DFT results

BaMgZnGa2 (I-4m2) by MS-B86bl → DOS near E_F (about ±0.2 eV) 0.436 states/eV per atom
RuAl (R-3m) by PBEsol → elastic constant C33 404.9 GPa, elastic constant C44 104.5 GPa, Poisson's ratio ν_H in the Hill approximation 0.278, longitudinal sound speed in the polycrystalline material 6.816 km/s, transverse sound velocity v_t of the polycrystalline aggregate 3.779 km/s, Debye temperature (elastic) 530.5 K [measured: RuAl (Pm-3m): Poisson's ratio 0.28 (polycrystal, experimental column of Table 8)]
Ba₅SnS₆ (barium tin sulfide) (C2/m) by TASK → calculated bandgap 3.08 eV
wurtzite zinc telluride (P6₃mc), +3% biaxial (11-20) strain at constant perpendicular cell length by HSE06 (remark: without LO-TO splitting) → highest-frequency Γ mode without LO–TO splitting 162 cm⁻¹ [measured: unstrained ZnTe (zinc blende, F-43m): highest zone-centre phonon 177 cm⁻¹ (single crystal, 300 K, off-resonance Raman)]
ordered ZnS₀.₅Se₀.₅ (I-42d), +0.5% (110) biaxial strain by PBEsol (remark: without LO-TO splitting) → highest-frequency Γ mode without LO–TO splitting 311 cm⁻¹
Ag₂AsCuS₄ (I-42m) by r2SCAN → ΔH_f -0.18 eV per atom
BiSbAlS4Br (Cm) by SevenNet-l3i5+D3(BJ) (machine-learned potential) → volume 22.8 Å3/atom
TiMoS3Se (P3m1), +1.5% uniaxial strain along [11-20] by r²SCAN+D3(BJ) → average strain perpendicular to the loading direction -0.346 %